DFT results

Nb3B4 [Immm, orthorhombic], -2.4% biaxial strain parallel to (100) by r²SCAN => cell length a 3.184 Å, b lattice parameter 3.224 Å, lattice parameter c 13.75 Å, density ρ 7.573 g cm⁻³, mean NN distance 2.043 Å, minimum distance from Nb to its nearest neighbors 2.321 Å; vs expt.: Nb3B4 (Immm): a = 3.137, b = 3.305, c = 14.82 Å (diffraction, on the paper's own axes); unstrained Nb3B4 (Immm): density = 7.3 g/cm³
La2Y2PSbBi2 [P2/m], -2.4% biaxial strain in the (100) plane by r²SCAN => cell length a 7.892 Å, b lattice parameter 4.331 Å, lattice parameter c 7.596 Å, density ρ 6.939 g cm⁻³, mean NN distance 3.079 Å, minimum distance from La to its nearest neighbors 3.005 Å
phosphorus(III) fluoride (PF3) [Ama2, orthorhombic], at a pressure of 2 GPa by r2SCAN+D3(BJ) (remark: doubtful) => cell length a 7.446 Å, b lattice parameter 7.844 Å, lattice parameter c 3.994 Å, volumetric change -15.42 %
K3NaMoWO8 [P3m1, trigonal], uniaxial strain ε = +1% along [11-20] by HSE (remark: doubtful: the cells may differ in a second way, such as a distortion that only some of them made, so their differences needn't come from the stated change) => cell length a 6.082 Å, lattice parameter c 7.695 Å, mean NN distance 2.000 Å, minimum distance from Mo to its nearest neighbors 1.742 Å, largest Mo–ligand distance in the first coordination shell 1.763 Å
Ca2SrMg [Cmmm, orthorhombic] by r²SCAN => cell length a 5.686 Å, b lattice parameter 5.694 Å, lattice parameter c 10.01 Å, density ρ 1.968 g cm⁻³, mean NN distance 3.595 Å, average distance between Ca and its 13 nearest neighbours 3.885 Å
Ga2PSb [P3m1], -0.5% uniaxial strain along [1-100] by r²SCAN => cell length a 4.068 Å, lattice parameter c 6.766 Å, density ρ 4.987 g cm⁻³, mean NN distance 2.440 Å, minimum distance from P to its nearest neighbors 2.369 Å, largest P–ligand distance in the first coordination shell 2.462 Å
Cu2Ga2STe3 [C2, monoclinic] by HSE => cell length a 12.95 Å, b lattice parameter 5.909 Å, lattice parameter c 5.877 Å, density ρ 5.606 g cm⁻³, mean NN distance 2.434 Å, angle β between the conventional lattice vectors a and c 116.1 °
D022 VPd3 by r²SCAN => cell length a 3.856 Å, lattice parameter c 7.785 Å, density ρ 10.62 g cm⁻³, mean NN distance 2.726 Å, minimum distance from Pd to its nearest neighbors 2.726 Å, largest Pd–ligand distance in the first coordination shell 2.739 Å; vs expt.: a = 3.847, c = 7.753 Å (D022)
Hf2ZrS2Se4 [P3m1, trigonal] by r2SCAN+D3(BJ) => cell length a 3.723 Å, lattice parameter c 18.27 Å, density ρ 6.273 g cm⁻³, mean NN distance 2.618 Å
ScAl5N6 [P3m1, trigonal], +1.5% biaxial strain parallel to (0001) by r²SCAN => cell length a 3.210 Å, lattice parameter c 15.12 Å, density ρ 3.248 g cm⁻³, mean NN distance 1.910 Å, minimum distance from Al to its nearest neighbors 1.884 Å, largest Al–ligand distance in the first coordination shell 1.934 Å
SrAuSi [Pmma, orthorhombic] by r²SCAN => cell length a 4.028 Å, b lattice parameter 4.570 Å, lattice parameter c 8.013 Å, density ρ 7.039 g cm⁻³, mean NN distance 2.684 Å
SrRhGe3 [I4mm, tetragonal], at a pressure of 10 GPa by r²SCAN => cell length a 4.312 Å, lattice parameter c 9.881 Å, density ρ 7.384 g cm⁻³, mean NN distance 2.545 Å, minimum distance from Ge to its nearest neighbors 2.364 Å, largest Ge–ligand distance in the first coordination shell 2.631 Å